Calculated properties

With PBEsol, we obtain for Y2Pd2Co (Immm) (at 15 GPa) a lattice parameter a of 4.157 angstrom, a c-axis length of 7.953 angstrom, a volumetric mass density of 8.688 g cm⁻³, an average nearest-neighbour interatomic distance of 2.574 angstrom and a mean distance d_avg of the 10 nearest atoms from the Pd site of 2.722 angstrom.

Calculations on Ba2InSbP (P21/m) (at 2 GPa) with PET-OMat-S (machine-learned potential) yield a volume per atom of 34.2 Å^3/atom.

With SevenNet-l3i5 (machine-learned potential), we obtain for Er2CuO4 (I4/mmm) a shear modulus (VRH average) of 58.41 GPa, an isotropic Young's modulus in the Voigt–Reuss–Hill (VRH) scheme of 156.0 GPa, an elastic stiffness coefficient c11 of 320.0 GPa, an elastic stiffness coefficient c12 of 194.8 GPa, an elastic stiffness coefficient c13 of 49.33 GPa and an elastic stiffness coefficient c33 of 248.8 GPa.

With HSE06, we obtain for Mg6Te5Se (C2/m) (+1.2% shear strain between [001] and [010]) (remark: doubtful) an electron effective mass of 0.23 m_0.

With rev-vdW-DF2, we obtain for gamma-GaSe (R3m) (+1.5% uniaxial strain along [11-20], other dimensions held) a theoretical min. direct gap of 0.512 eV. In experiments on unstrained GaSe (R3m), the band gap is 2.0 eV.

With DD-r²SCANH, we obtain for MgZn5S4Se2 (P3m1) (at 1 GPa) a theoretical min. direct gap of 3.232 eV.

Calculations on Fe2Co2In (R-3m) with PBEsol yield a volume per atom of 12.5 Å^3/atom.

Calculations on TiCu2Al (P63/mmc) (+0.75% biaxial strain in the (0001) plane) with r²SCAN-L yield a volume per atom of 14.2 Å^3/atom. As measured, unstrained TiCu2Al (Fm-3m) has a volume of 13.66 Å³/atom (diffraction).

Calculations on HfZrSi4C6 (Cm) (+2% biaxial strain in the (001) plane) with GW (G0W0 from r²SCAN) yield a theoretical min. direct gap of 1.038 eV.

Calculations on Sr2Pt2SiGe5 (Amm2) with r2SCAN yield a formation energy of -0.66 eV per atom.

Calculations on MgZnMo2N4 (P-3m1) (-3.6% uniaxial strain along [0001], other dimensions held) with r2SCAN yield an electron effective mass of 0.52 m_0.

Calculations on HfGe2Si3N8 (Cc) with r2SCAN yield a volume per atom of 12.1 Å^3/atom.

With r2SCAN, we obtain for Ti2N2Se (P-3m1) (on the lattice of Ti2N2S) an electronic density of states near the Fermi level (within about 0.2 eV) of 0.090 states/eV per atom, a shear modulus (VRH average) of 94.62 GPa, an isotropic Young's modulus in the Voigt–Reuss–Hill (VRH) scheme of 247.2 GPa, an elastic stiffness coefficient c11 of 322.8 GPa, an elastic stiffness coefficient c12 of 180.7 GPa and an elastic stiffness coefficient c13 of 141.8 GPa.

Calculations on La2CoAg (P21/m) with r2SCAN yield a lattice parameter a of 5.872 angstrom, a b-axis length of 4.544 angstrom, a c-axis length of 8.114 angstrom, a volumetric mass density of 7.277 g cm⁻³, an average nearest-neighbour interatomic distance of 2.745 angstrom and a β (conventional cell) of 110.4 degrees.

With PBEsol, we obtain for Co5Cu2Ag7 (P4/mmm) a volume per atom of 13.8 Å^3/atom.

Calculations on Fe5PtNi6 (Immm) with WC yield a net spin moment of 1.49 μ_B/atom.

With PET-OMat-S (machine-learned potential), we obtain for full-Heusler MnCo2Ge (-3% biaxial strain in the (001) plane) an E_strained − E_unstrained of 14.72 meV atom⁻¹ and a direction-averaged in-plane stress σ_ip (positive for tension) of -6.222 GPa.

Calculations on Mn2BiSb3 (Fmm2) with PBEsol yield a theoretical bandgap energy of 0.00 eV.

With PET-OMAD-S (machine-learned potential), we obtain for TaSi6CGe6 (Cm) a formation energy of 0.30 eV per atom.

Calculations on Zr2TaVGe2 (Immm) with PBEsol yield a volume per atom of 17.2 Å^3/atom.

With PET-MAD-S 1.6 (machine-learned potential), we obtain for In3Ga4P3Sb4 (R3m) a formation energy of -0.22 eV per atom.

With AM05, we obtain for hexagonal HfB2 (+3% uniaxial strain along [0001], other dimensions held) a lowest optical phonon frequency at Γ (imaginary shown as negative) of 431.1 cm^-1.

With LDA, we obtain for MgMnSi (P4/nmm) (+1.2% uniaxial strain along [001]) an electronic density of states near the Fermi level (within about 0.2 eV) of 0.487 states/eV per atom, a near-E_F spin polarization of -16.79 % and a maximum atom-resolved spin moment of 2.107 μ_B.

With HSE06, we obtain for Ti2MoSeTe5 (Cm) a theoretical bandgap energy of 0.00 eV.